Computed values

DFT (r2SCAN) gives Mn₃Pd₅Sn₂ (R-3m, rhombohedral) an average volume per atom of 16.1 Å³ per atom.

DFT (r2SCAN) gives Chevrel-phase SrMo₆S₈ an average volume per atom of 19.4 Å³ per atom. When it is measured, the volume is 18.81 Å³/atom (diffraction).

DFT (r2SCAN) gives Ca₅Ir₁₉P₁₂ (P-62m, hexagonal) an average volume per atom of 15.1 Å³ per atom. In the lab, Ca5Ir19P12 (P-62m) shows a volume of 15.05 Å³/atom (diffraction).

DFT (r2SCAN) predicts that AgCuCdSiSe₄ (I-4, tetragonal) has an average volume per atom of 23.9 Å³ per atom.

r2SCAN+rVV10 gives Sr6ZrO8 (Fm-3m) an average volume per atom of 17.2 Å³ per atom.

HSE06+D3 gives SbPO4 (P21/m) an average volume per atom of 13.4 Å³ per atom.

r2SCAN+rVV10 predicts that tetragonal palladium monoxide (P4₂/mmc, tetragonal) has an average volume per atom of 12.4 Å³ per atom. When it is measured, the volume is 12.23 Å³/atom (diffraction).

DFT (r2SCAN) predicts that ScHf3N2 (P-3m1) has an average volume per atom of 15.6 Å³ per atom.